corundum-type titanium sesquioxide (space group R-3c, #167)
functional: DFT-PBEsol
cell volume per atom: 10.1 Å³ per atom
experiment: volume = 10.44 Å³/atom (diffraction)

WCr8 (space group I4/mmm, #139)
functional: DFT-PBEsol
cell volume per atom: 11.7 Å³ per atom

FePd4Co4 (space group C2/m)
functional: EAM (force field)
cell volume per atom: 13.0 Å³ per atom

Sc4PS4 (space group I4/m, #87)
functional: MACE-MPA-0 (machine-learned potential)
cell volume per atom: 19.7 Å³ per atom

HfZrW2Ag2 (space group Imma)
functional: PET-OMat-S (machine-learned potential)
cell volume per atom: 18.3 Å³ per atom

HfZrPtSe6 (space group Cm, #8)
functional: rVV10
cell volume per atom: 24.7 Å³ per atom

BaPt3 (space group R-3m, #166)
functional: DFT (r2SCAN)
cell volume per atom: 24.6 Å³ per atom

zinc metasilicate (space group Pnma, #62)
functional: rigid-ion Morse (force field)
cell volume per atom: 8.6 Å³ per atom
experiment: ZnSiO3 (C2/c): volume = 11.05 Å³/atom (diffraction)

Zr3TaSi4C8 (space group P1, #1)
functional: SevenNet-l3i5 (machine-learned potential)
cell volume per atom: 12.9 Å³ per atom

Ir5Rh4Co (space group P4/mmm, #123)
functional: DFT-PBEsol
cell volume per atom: 13.5 Å³ per atom

AuGaSe2 (space group I-42m, #121)
functional: DFT-PBEsol
cell volume per atom: 25.8 Å³ per atom

Rb2NaAs (space group Cmcm)
functional: DFT-PBEsol
cell volume per atom: 35.1 Å³ per atom

TaNb7O12 (space group R3, #146)
functional: hybrid DFT (HSE06)
cell volume per atom: 13.5 Å³ per atom

NbSe2Cl2 (space group P-1, #2)
functional: SevenNet-l3i5+D3(BJ) (machine-learned potential)
cell volume per atom: 23.3 Å³ per atom
experiment: volume = 23.68 Å³/atom (diffraction)

MoNiAs (space group P-62m, #189)
functional: DFT (r2SCAN)
cell volume per atom: 13.4 Å³ per atom

Ag2CuIn4 (space group C2/m)
functional: PET-MAD-S 1.6 (machine-learned potential)
cell volume per atom: 21.1 Å³ per atom

thallium hexafluorogermanate (space group Fm-3m, #225)
functional: DFT-PBEsol
cell volume per atom: 17.0 Å³ per atom

Ba3Zn2Sn3Pb (space group Cm)
functional: DFT (r2SCAN)
cell volume per atom: 33.3 Å³ per atom

Cs2SrSe2O8 (space group R-3m)
functional: MACE-MPA-0 (machine-learned potential)
cell volume per atom: 19.0 Å³ per atom

SnPtS3Se (space group Cm, #8)
functional: r²SCAN+D3(BJ)
cell volume per atom: 21.9 Å³ per atom

SmRuGe (space group P4/nmm, #129)
functional: CHGNet 0.3.0 (machine-learned potential)
cell volume per atom: 20.7 Å³ per atom
experiment: SmRuGe (Pnma): volume = 19.11 Å³/atom (diffraction)

TiMoW4PtAl (space group Pm, #6)
functional: r²SCAN-L
cell volume per atom: 15.7 Å³ per atom

CdAl4Sb2As2Se (space group Pm, #6)
functional: TM
cell volume per atom: 26.1 Å³ per atom

CsCuO (space group I4/mmm, #139)
functional: hybrid DFT (HSE06)
cell volume per atom: 25.0 Å³ per atom
experiment: CsCuO (Ama2): volume = 25.60 Å³/atom (diffraction)